According to hybrid DFT (HSE06), In4AlAs5 (space group Cm) has a calculated energy band gap of 0.84 eV.

According to HSEsol, Ti2RuNi2Si5 (space group I4mm) (I4mm order with 69% unlike pairs) has a calculated energy band gap of 0.00 eV.

According to hybrid DFT (HSE06), CrVO4-type GaPO4 has a calculated energy band gap of 5.31 eV. Experiment gives GaPO4 (P3121) a band gap of 7.1 eV.

At the HISS level, BaAg2SiS3Se (space group P21) shows a calculated energy band gap of 2.35 eV.

According to SCAN, CaHfN2 (space group P4/nmm) has a calculated energy band gap of 2.18 eV.

At the hybrid DFT (HSE06) level, SnGe3Se2Te2 (space group R3m) (-1.5% uniaxial strain along [1-100]) shows a calculated energy band gap of 0.47 eV.

According to hybrid DFT (HSE06), Mo6Ru7 (space group R-3m) has a calculated energy band gap of 0.00 eV.

At the mBJ level, AcCd2BiO6 (space group R3) (-2.4% biaxial strain in the (0001) plane) shows a calculated energy band gap of 2.47 eV.

According to PBEsol+DMFT, Ba2Ti13O22 (space group Cmce) has a calculated energy band gap of 0.00 eV.

According to GAM, Ga2Sb4N3P3 (space group P3m1) (on the lattice of Ga2Al4N3P3) has a calculated energy band gap of 0.00 eV.

According to r²SCAN-L, Si2CGe (space group Pmc21) (-1.5% biaxial strain in the (100) plane) has a calculated energy band gap of 0.00 eV.

At the hybrid DFT (HSE06) level, Ti6CoBi (space group Pm-3) (at 6 GPa) shows a calculated energy band gap of 0.00 eV.

According to MS2, Nb5Ir (space group Cmmm) (at 12 GPa) has a calculated energy band gap of 0.00 eV.

At the HSE06@PBE level, PbSnO3 (space group P4mm) shows a calculated energy band gap of 2.60 eV. Measurements on PbSnO3 (Fd-3m) find a band gap of 2.8 eV (powder, UV-vis diffuse reflectance).

At the DD-RSH-CAM level, Sr2HfS4 (space group Pbam) shows a calculated energy band gap of 2.78 eV.

According to HSE06+D3, C10H34N4Rb2O22P4 (space group P-1) has a calculated energy band gap of 5.70 eV.

According to AK13, PbBi2S4 (space group R-3m) (-2% biaxial strain in the (0001) plane) has a calculated energy band gap of 1.90 eV.

According to DFT-LDA, C4H6N4O3Se2 (space group P-1) (at 1 GPa) has a calculated energy band gap of 3.14 eV.

According to hybrid DFT (HSE06), Mg2Hg3Zn2Te7 (space group R3m) has a calculated energy band gap of 0.93 eV.

At the hybrid DFT (HSE06) level, GaAl5SbAs5 (space group Pmm2) (+3% shear strain between [100] and [010]) shows a calculated energy band gap of 1.61 eV.

At the DFT-LDA level, Cu2HgSnTe4 (space group I-42m) (-2.4% uniaxial strain along [001]) shows a calculated energy band gap of 0.00 eV.

According to hybrid DFT (HSE06), PtFe5 (space group C2/m) (spins ferromagnetic) has a calculated energy band gap of 0.00 eV.

According to HSE06+D3(BJ), C7H11NO5 (space group P-1) (-1% uniaxial strain along [010]) has a calculated energy band gap of 3.89 eV.

According to HSE06+D3(BJ), CH7Ga3O (space group P-1) (at 1.5 GPa) has a calculated energy band gap of 3.45 eV.